With GGA-PBEsol, we obtain for LiLaZn4Ge4 [P4mm, #99] (uniaxial strain ε = +1.5% along [110]) a mean transverse strain of -0.526 %.
With MS2, we obtain for cubic lead titanate (under 12 GPa pressure) a calculated smallest direct gap of 1.767 eV.
With SevenNet-0 (machine-learned potential), we obtain for SnGeSi10 [Cm, #8] (under biaxial strain of +2.4% in the (001) plane) an energy relative to the unstrained cell of 10.83 meV/atom and a mean in-plane stress, positive in tension of 3.232 GPa.
With GGA-PBEsol, we obtain for ordered CsI0.5Br0.5 [Fm-3m, #225] (under biaxial strain of -0.8% in the (001) plane) a lowest optical phonon at the zone centre (negative if imaginary) of 53.37 cm⁻¹ and a mean electronic relative permittivity of 3.345.
Calculations on Sn4C3Ge [P-4m2, #115] with GGA-PBE yield a density of states within about 0.2 eV of the Fermi level of 0.173 states/eV per atom.
Calculations on L1₁-ordered PtCu (under 12 GPa pressure) with r2SCAN meta-GGA yield a calculated band gap of 0.00 eV.
Calculations on Sc2AlN3 [R3] with PET-OMat-S+D3(BJ) (machine-learned potential) yield a lowest optical phonon at the zone centre (negative if imaginary) of 131.4 cm⁻¹.
With GGA-PBEsol, we obtain for YAH (yttrium orthoaluminate) (remark: doubtful) an energy relative to the Pm-3m structure of -26.53 meV/atom.
Calculations on TiTaSiGe [Pmmm, #47] (under biaxial strain of -4.5% in the (001) plane, other dimensions fixed) with AM05 yield a calculated band gap of 0.00 eV.
Calculations on ordered In0.5Ga0.5N [P3m1, #156] with PET-OMat-S+D3(BJ) (machine-learned potential) yield an elastic constant C44 of 65.06 GPa, a Poisson's ratio (Hill average) of 0.273, a Vickers hardness (empirical estimate) of 11.57 GPa, a longitudinal speed of sound in a polycrystal of 6.153 km/s, a transverse speed of sound in a polycrystal of 3.438 km/s and an elastic Debye temperature of 477.2 K.
With r2SCAN meta-GGA, we obtain for FeCuSi4 [R-3m, #166] a formation energy of -0.03 eV/atom.
Calculations on a 2D slab of calcium iodide (CaI2) with GGA-PBEsol yield a calculated band gap of 3.74 eV.
Calculations on Li2TaNbO6 [C2] (+2% uniaxial strain along [010]) with GW (G0W0@PBEsol) yield a calculated band gap of 5.62 eV.
With optB88-vdW, we obtain for hafnium ditelluride (HfTe2) [P-3m1, #164] (uniaxial strain ε = -1.5% along [1-100]) (remark: without LO-TO splitting) a highest zone-center phonon frequency of 174 cm-1.
Calculations on B2 MnAu [Pm-3m, #221] (under biaxial strain of -3% in the (111) plane) with GGA-PBE yield a lattice constant a of 3.165 Å, a density of 13.21 g/cm³, a mean distance to the nearest neighbour of 2.709 Å, a shortest distance from Mn to its first shell of neighbours of 2.709 Å, a longest distance from Mn to its first shell of neighbours of 2.837 Å and a strain normal to the (111) plane of 2.212 %. Experiment gives unstrained MnAu (β, CsCl type, Pm-3m) a = 3.255 Å.
Calculations on ordered NiGe0.25Si0.75 [Pm, #6] (under biaxial strain of -1.6% in the (001) plane) with MACE-MPA-0 (machine-learned potential) yield an energy relative to the unstrained cell of 4.895 meV/atom and a mean in-plane stress, positive in tension of -4.024 GPa.
With GGA-PBEsol, we obtain for Mn15Co [Pm-3m, #221] a density of states within about 0.4 eV of the Fermi level of 1.691 states/eV per atom, a spin polarisation near the Fermi level of 52.03 % and a largest spin moment on one atom of 1.686 μB.
Calculations on SrFePt [Imma] with rSCAN yield a net magnetic moment of 0.92 μB/atom.
With HSE06 hybrid DFT, we obtain for ordered Ba0.5Sr0.5TiO3 [P4/mmm, #123] a calculated smallest direct gap of 3.345 eV. Experimentally, Ba0.5Sr0.5TiO3 (alloy, Pm-3m) has a smallest direct gap of 3.96 eV (film, optical transmittance).
With PET-MAD-S 1.6+D3(BJ) (machine-learned potential), we obtain for wurtzite AlP [P63mc] a formation energy of -0.71 eV/atom. In experiments on AlP (F-43m), the formation enthalpy is -166.5 kJ/mol (single crystal, 298 K).
With GFN1-xTB (tight binding), we obtain for α-silicon nitride (under biaxial strain of -3% in the (0001) plane, other dimensions fixed) a mean electron effective mass of 1.00 m_e. In experiments on Si3N4 (amorphous), the electron mass is 0.5 m_e (film, approximate value).
With r²SCAN+D3(BJ)+SOC, we obtain for ordered MgS0.25Se0.75 [R3m, #160] a volume of 24.9 Å³/atom.
Calculations on Ga3Al3AsP5 [P1] with PET-OMat-S (machine-learned potential) (remark: without LO-TO splitting) yield a highest zone-center phonon frequency of 427 cm-1.
Calculations on HfSn3O8 [Pmmm] with PW91 yield a hole mass (harmonic mean over directions) of 1.624 m_e.
With DFT-LDA, we obtain for a 2D slab of ReMoS4 a formation energy of -0.81 eV/atom.
With GGA-PBE, we obtain for Ta3Co8Al [C2/m, #12] (under 3 GPa pressure) a density of states within about 0.4 eV of the Fermi level of 0.681 states/eV per atom.
Calculations on BaSrSbCl [P4/mmm, #123] (lattice parameters set to BaSrAsCl values) with r2SCAN meta-GGA yield an elastic constant C33 of 147.1 GPa, an elastic constant C44 of 9.81 GPa and a Poisson's ratio (Hill average) of 0.302.
With PBE+D3(BJ), we obtain for Al2CO [Ima2] a volume of 11.4 Å³/atom.
With PET-MAD-S 1.6 (machine-learned potential), we obtain for Bi4Te2Se [R-3m, #166] a formation energy of -0.26 eV/atom.
Calculations on Y2ScAlO6 [I4/m] (at 4 GPa) with r2SCAN meta-GGA yield a volume of 11.0 Å³/atom.
With PET-OMat-S (machine-learned potential), we obtain for ZrReS2Te2 [P-6m2, #187] (remark: doubtful: it includes the strain energy of another functional's geometry) a formation energy of -0.62 eV/atom.
With r2SCAN meta-GGA, we obtain for bcc cobalt a volume of 11.0 Å³/atom. As measured, Co (Fm-3m) has a volume of 11.17 Å³/atom (diffraction).